Simulation summary

Task: estimate the GGA-PBEsol result for SnHf2 (space group I4/mmm) (-1.5% (001) biaxial strain).
Answer: mean magnitude of the group velocity on the Fermi surface 3.332 10⁵ m/s, E(ε) − E(0) 6.314 meV per atom and mean biaxial stress (tension positive) -3.229 GPa

Task: estimate the HSE result for PtCu3 (space group Pmm2) (remark: doubtful).
Answer: mean magnitude of the group velocity on the Fermi surface 10.15 10⁵ m/s

Task: estimate the HISS result for Hg3Ag (space group Pmm2) (on the lattice of Au3Ag) (remark: doubtful).
Answer: mean magnitude of the group velocity on the Fermi surface 12.69 10⁵ m/s

Q: What does r²SCAN give for InAgSTe (space group R3m) (remark: doubtful)?
A: The mean magnitude of the group velocity on the Fermi surface is 2.826 10⁵ m/s.

Q: What does HISS+SOC give for HfPo (space group F-43m) (remark: doubtful)?
A: The mean magnitude of the group velocity on the Fermi surface is 3.025 10⁵ m/s.

Task: estimate the mTASK result for B2 InPd (+3% (111) biaxial strain) (remark: doubtful).
Answer: mean magnitude of the group velocity on the Fermi surface 11.17 10⁵ m/s

Q: What does LDA give for TiSe2 (titanium diselenide) (space group R-3m) (+1.6% (0001) biaxial strain)?
A: The mean magnitude of the group velocity on the Fermi surface is 3.340 10⁵ m/s.

Task: estimate the BLYP result for InBi (indium bismuthide) (space group P4/mmm) (pressurized to 4 GPa) (remark: doubtful).
Answer: mean magnitude of the group velocity on the Fermi surface 8.676 10⁵ m/s

Q: What does LDA give for In2BiSe (space group R-3m)?
A: The mean magnitude of the group velocity on the Fermi surface is 9.515 10⁵ m/s.

Task: estimate the SCAN result for Bi2In (space group P6/mmm) (remark: doubtful).
Answer: mean magnitude of the group velocity on the Fermi surface 10.69 10⁵ m/s

Task: estimate the LDA result for NiPt (space group Pmmn) (remark: doubtful).
Answer: mean magnitude of the group velocity on the Fermi surface 2.390 10⁵ m/s

Q: What does LAK give for InAgSeTe (space group R3m) (+2.4% (0001) biaxial strain) (remark: doubtful)?
A: The mean magnitude of the group velocity on the Fermi surface is 3.213 10⁵ m/s.

Task: estimate the GGA-PBEsol result for PdS (palladium sulfide) (space group P6_3/mmc) (+1% (0001) biaxial strain) (remark: doubtful).
Answer: mean magnitude of the group velocity on the Fermi surface 3.650 10⁵ m/s

Q: What does r²SCAN give for Au2Ba (space group P6/mmm) (at the lattice parameters of BaGe2) (remark: doubtful)?
A: The mean magnitude of the group velocity on the Fermi surface is 5.438 10⁵ m/s.

Task: estimate the r²SCAN result for AgAu2Sb (space group P4/mmm).
Answer: mean magnitude of the group velocity on the Fermi surface 10.20 10⁵ m/s

Q: What does GGA-PBEsol give for Eu2STe (space group P4/mmm) (+1% uniaxial strain along [100])?
A: The mean magnitude of the group velocity on the Fermi surface is 0.570 10⁵ m/s, the spin polarization around the Fermi energy is 94.79 %, the largest atomic spin magnetic moment is 6.583 Bohr magnetons, the E(ε) − E(0) is 0.464 meV per atom and the uniaxial stress (tension positive) is 0.642 GPa.

Task: estimate the GGA-PBEsol result for SnZn2Au (space group P4/mmm) (at the lattice parameters of AuZn2Ag) (remark: doubtful).
Answer: mean magnitude of the group velocity on the Fermi surface 11.61 10⁵ m/s

Task: estimate the v2-sregTM result for FeIrCuZn (space group F-43m).
Answer: mean magnitude of the group velocity on the Fermi surface 3.343 10⁵ m/s, spin polarization around the Fermi energy -53.63 % and largest atomic spin magnetic moment 2.872 Bohr magnetons

Q: What does r²SCAN give for delafossite CoPtO2 (+3% axial strain in the [0001] direction) (remark: doubtful)?
A: The mean magnitude of the group velocity on the Fermi surface is 4.975 10⁵ m/s.

Q: What does WC give for ZrSc2Cd (space group P4/mmm) (remark: doubtful)?
A: The mean magnitude of the group velocity on the Fermi surface is 2.275 10⁵ m/s.

Task: estimate the r²SCAN result for In (indium) (space group P6_3/mmc) (remark: doubtful).
Answer: mean magnitude of the group velocity on the Fermi surface 13.70 10⁵ m/s

Task: estimate the GGA-PBEsol result for L12 SnNi3 (+0.5% (001) biaxial strain).
Answer: mean magnitude of the group velocity on the Fermi surface 1.497 10⁵ m/s, E(ε) − E(0) 0.461 meV per atom and mean biaxial stress (tension positive) 1.287 GPa

Q: What does TM give for CoNbTaTi (space group F-43m) (remark: doubtful)?
A: The mean magnitude of the group velocity on the Fermi surface is 2.482 10⁵ m/s.

Q: What does HSE give for Ni3Al (space group Cmmm) (remark: doubtful)?
A: The mean magnitude of the group velocity on the Fermi surface is 3.959 10⁵ m/s.

Task: estimate the BLYP result for PbSnInMg (space group P4mm) (remark: doubtful).
Answer: mean magnitude of the group velocity on the Fermi surface 9.019 10⁵ m/s

Task: estimate the LDA result for GaAu2Mg (space group Fm-3m) (remark: doubtful).
Answer: mean magnitude of the group velocity on the Fermi surface 10.45 10⁵ m/s

Q: What does rSCAN give for gamma-ZrH (space group P42/mmc) (remark: doubtful)?
A: The mean magnitude of the group velocity on the Fermi surface is 3.439 10⁵ m/s.

Task: estimate the r²SCAN result for SiPd2 (space group I4/mmm) (strained +2.25% in shear between [100] and [001]) (remark: doubtful).
Answer: mean magnitude of the group velocity on the Fermi surface 8.270 10⁵ m/s

Q: What does LDA give for Co2FeSi (space group Fm-3m) (+1.8% shear strain between [001] and [110])?
A: The mean magnitude of the group velocity on the Fermi surface is 1.920 10⁵ m/s, the spin polarization around the Fermi energy is -71.87 % and the largest atomic spin magnetic moment is 2.683 Bohr magnetons.
In experiments on unstrained Co2FeSi (L2_1 full Heusler, Fm-3m), the ordered moment is 2.6 μB (for Fe, 300 K, XMCD at L2).

Q: What does N12 give for Bi2PS (space group R-3m)?
A: The mean magnitude of the group velocity on the Fermi surface is 8.765 10⁵ m/s.

Task: estimate the HSE result for B2 yttrium antimonide (remark: doubtful).
Answer: mean magnitude of the group velocity on the Fermi surface 4.579 10⁵ m/s

Q: What does WC give for PtBi (platinum monobismuthide) (space group P6_3/mmc) (at the lattice parameters of PtSb) (remark: doubtful)?
A: The mean magnitude of the group velocity on the Fermi surface is 8.616 10⁵ m/s.